Simulation summary

We ran DFT (PBEsol) on Li2BaCrO4 (space group I-42m) and found that its total magnetic moment per atom is 0.25 Bohr magnetons per atom. When LiNbO3-type MgTiO3 (space group R3c) is calculated with DFT (PBEsol), the incompressibility is 171 GPa. In experiments on MgTiO3 (R-3), the bulk modulus is 161 GPa (single crystal, high-pressure single-crystal X-ray diffraction). When Pd$_{3}$Si$_{4}$ (space group R$\bar{3}$m) (+2.4% biaxial strain parallel to (0001), zero out-of-plane strain) is calculated with PET-MAD-S 1.6 (machine-learned potential), the elastic strain energy is 16.23 meV per atom and the average in-plane stress (tensile positive) is 6.467 GPa. When CZSiS (space group Pmn2$_{1}$) (+1.5% strain applied along the [001] axis) is calculated with MACE-MPA-0 (machine-learned potential), the mean atomic volume is 18.6 Å^3/atom. As measured, unstrained Cu2ZnSiS4 (Pmn21) has a volume of 18.26 Å³/atom (296 K, diffraction). When Cu$_{3}$AuAg$_{2}$Zn$_{8}$ (space group Pm) (external pressure of 5 GPa) is calculated with DFT-LDA, the calculated E$_{g}$ is 0.00 eV. When SnVS$_{4}$ (space group P$\bar{3}$m1) is calculated with DFT-LDA, the mean atomic volume is 18.8 Å^3/atom. When cesium uranyl tetrachloride (space group C2/m) is calculated with r2SCAN meta-GGA, the lattice parameter along the a axis is 12.01 Å, the unit cell dimension b is 7.718 Å, the cell parameter along the c axis is 5.877 Å, the density ρ is 4.207 g/cc, the average nearest-neighbor distance ⟨d$_{NN}$⟩ is 2.516 Å and the angle β between the conventional lattice vectors a and c is 101.0 °. Measurements on it find a = 11.929, b = 7.704, c = 5.816 Å (X-ray diffraction, on the paper's own axes). We ran r2SCAN+D3(BJ) on ordered Nb$_{0.5}$Ta$_{0.5}$S$_{0.25}$Se$_{1.75}$ (space group P3m1) and found that its electronic density of states near the Fermi level (within about 0.4 eV) is 0.499 states/eV per atom. We ran optB88-vdW on CaAl$_{2}$As$_{2}$ (space group P6$_{3}$/mmc) and found that its calculated minimum direct band gap is 1.051 eV. We ran r2SCAN meta-GGA on Ta$_{3}$Co$_{3}$Cu$_{4}$ (space group P3m1) and found that its electronic density of states near the Fermi level (within about 0.2 eV) is 0.686 states/eV per atom, its spin polarization near the Fermi level is -23.35 % and its largest on-site spin moment is 1.999 μB. We ran SevenNet-l3i5 (machine-learned potential) on Ir$_{3}$Cd$_{7}$ (space group Im$\bar{3}$m) (remark: without LO-TO splitting) and found that its top zone-centre optical mode is 226 cm⁻¹. When Sr4PdCuZn2 (space group P-6m2) is calculated with BEEF-vdW, the heat of formation is -0.33 eV per atom. When Ba$_{2}$NiF$_{6}$ (space group I4/mmm) is calculated with HSE06 hybrid DFT (remark: doubtful: it includes the strain energy of another functional's geometry), the heat of formation is -3.52 eV per atom. When Ti$_{8}$InC$_{4}$ (space group I4/m) is calculated with DFT-LDA (remark: doubtful: it includes the strain energy of another functional's geometry), the heat of formation is -0.76 eV per atom. We ran vdW-DF-cx on Ca$_{3}$PbSe$_{4}$ (space group P4/mmm) (remark: without LO-TO splitting) and found that its top zone-centre optical mode is 205 cm⁻¹. We ran v2-sregTM on Zr$_{3}$STe$_{5}$ (space group P3m1) and found that its calculated E$_{g}$ is 0.00 eV. When dolomite-type Cd$_{0.5}$Mg$_{0.5}$CO$_{3}$ (space group R$\bar{3}$) is calculated with DFT (PBEsol) (remark: doubtful), the hole effective mass (harmonic mean over directions) is 2.694 m_0. We ran HSE06 hybrid DFT on TiNb$_{11}$ (space group Cmmm) (-2% strain applied along the [100] axis) and found that its calculated E$_{g}$ is 0.00 eV. We ran DFT (PBEsol) on Hf$_{2}$NbVO$_{8}$F$_{2}$ (space group Cm) (external pressure of 4 GPa) (remark: doubtful) and found that its average electron effective mass is 2.21 m_0. We ran PET-OMat-S (machine-learned potential) on Hf$_{2}$FeIr$_{3}$ (space group Cmmm) and found that its G$_{VRH}$ is 70.01 GPa, its VRH Young's modulus is 186.6 GPa, its Poisson's ratio (Hill) is 0.333, its longitudinal acoustic velocity (polycrystalline average) is 4.033 km/s, its polycrystalline transverse sound velocity is 2.020 km/s and its θ$_{D}$^el is 267.9 K. When caesium bromide (space group Pm$\bar{3}$m) (constrained to the TlBr lattice) is calculated with HSE06 hybrid DFT, the average electron effective mass is 0.46 m_0. When fluorite-type silicon(IV) oxide is calculated with HSE06 hybrid DFT, the mean atomic volume is 7.6 Å^3/atom. Experimentally, SiO2 (P3221) has a volume of 12.56 Å³/atom (diffraction). When Cd$_{3}$Hg$_{3}$Se$_{2}$Te$_{4}$ (space group Cm) is calculated with DFT (PBEsol), the heat of formation is -0.31 eV per atom. We ran DFT-LDA on ordered K$_{0.5}$Rb$_{0.5}$CdSbCl$_{6}$ (space group C2) and found that its calculated minimum direct band gap is 3.376 eV. When Y₂SiCrO₈ (space group I4̄, No. 82) (at p = 2 GPa) is calculated with r2SCAN meta-GGA, the median photon energy hν for optical transitions is 4.988 eV. When AgAuCaO2 (space group C2/c) is calculated with r2SCAN meta-GGA, the average Ca-site bond length (4 nearest neighbors) is 2.289 Å. We ran r2SCAN+rVV10 on cubic KCdF3 (space group Pm-3m) and found that its average electron effective mass is 0.46 m_0. We ran AM05 on wolframite indium orthotantalate and found that its mean atomic volume is 12.2 Å^3/atom. Measurements on it find a volume of 11.98 Å³/atom (diffraction). When Cu3Si2GeP6 (space group C2) is calculated with DFT-LDA (remark: doubtful: it includes the strain energy of another functional's geometry), the heat of formation is -0.14 eV per atom. When WCoNi$_{2}$Al$_{4}$ (space group P4/mmm) is calculated with DFT (PBEsol), the total magnetic moment per atom is 0.10 Bohr magnetons per atom. When Ti2Al5 (space group R-3m) is calculated with MACE-MPA-0 (machine-learned potential), the wavenumber of the lowest-lying optical phonon at the Brillouin zone centre (negative if imaginary) is 61.59 cm⁻¹. We ran SCAN on Hf$_{2}$InP (space group P6$_{3}$/mmc) and found that its electronic density of states near the Fermi level (within about 0.2 eV) is 0.285 states/eV per atom.